* Mg5TeSe4 (Immm, orthorhombic), -1% equibiaxial strain in (100): HSE calculated smallest direct gap 1.723 eV, directionally averaged hole effective mass (harmonic mean) 0.434 m_e, strain energy 1.907 meV atom⁻¹, average of the two in-plane principal stresses (tension taken as positive) -1.399 GPa
* Al2B6N5P3 (P3m1, trigonal), +1% axial strain in the [1-100] direction: r2SCAN0 calculated smallest direct gap 2.615 eV, median of the energy distribution of optical transitions 9.342 eV
* SiSe2 (I-42d, tetragonal): HSE06+D3(BJ) calculated smallest direct gap 3.042 eV
* layered double perovskite Cs4CdBi2Cl12: B3LYP calculated smallest direct gap 4.275 eV; vs experimental value: optical gap = 3.2 eV (powder, diffuse reflectance)
* Nb2Rh2AlSb (I-42d, tetragonal), constrained to the Nb2Rh2InSb lattice: HSE calculated smallest direct gap 0.795 eV, G_VRH 72.15 GPa, isotropic Young's modulus in the Voigt–Reuss–Hill (VRH) scheme 185.9 GPa, single-crystal elastic constant C11 232.7 GPa, single-crystal elastic constant C12 105.7 GPa, single-crystal elastic constant C13 103.1 GPa
* CsMgZn3As3 (Pmm2): WC calculated smallest direct gap 0.200 eV
* C6H6Se4 (P2_1, monoclinic): DD-r2SCANH+SOC calculated smallest direct gap 2.405 eV
* scheelite-type CaMoO4 (I41/a), -1% biaxial strain in the (001) plane: HSE06@PBE calculated smallest direct gap 5.218 eV; vs experimental value: unstrained CaMoO4 (tetragonal scheelite, I41/a): band gap = 4.5 eV (single crystal, optical absorption)
* Rb2GeClBr5 (I4mm, tetragonal), +1.6% equibiaxial strain in (001): HSE calculated smallest direct gap 2.240 eV
* NaHg2GaS4 (I-42m, tetragonal), (001) plane strained biaxially by +2.25%, remaining dimensions unchanged: SOGGA calculated smallest direct gap 0.600 eV
* C2P2O6S2 (C2/c), at 6 GPa: HSE12s calculated smallest direct gap 2.714 eV, directionally averaged hole effective mass (harmonic mean) 0.914 m_e
* RaO (P63/mmc): DD-r2SCANH calculated smallest direct gap 4.160 eV, median of the energy distribution of optical transitions 9.761 eV
* RbKNaSb (P6_3mc, hexagonal): HSEsol calculated smallest direct gap 0.830 eV, median of the energy distribution of optical transitions 3.297 eV
* Mg4HgSe5 (R-3m, rhombohedral), constrained to the Mg4HgS5 lattice: BLYP calculated smallest direct gap 1.222 eV
* SrTlO6I (P312, trigonal): HSE calculated smallest direct gap 3.414 eV
* SrTaH7 (P2_1/m, monoclinic), 6 GPa: HSE calculated smallest direct gap 2.297 eV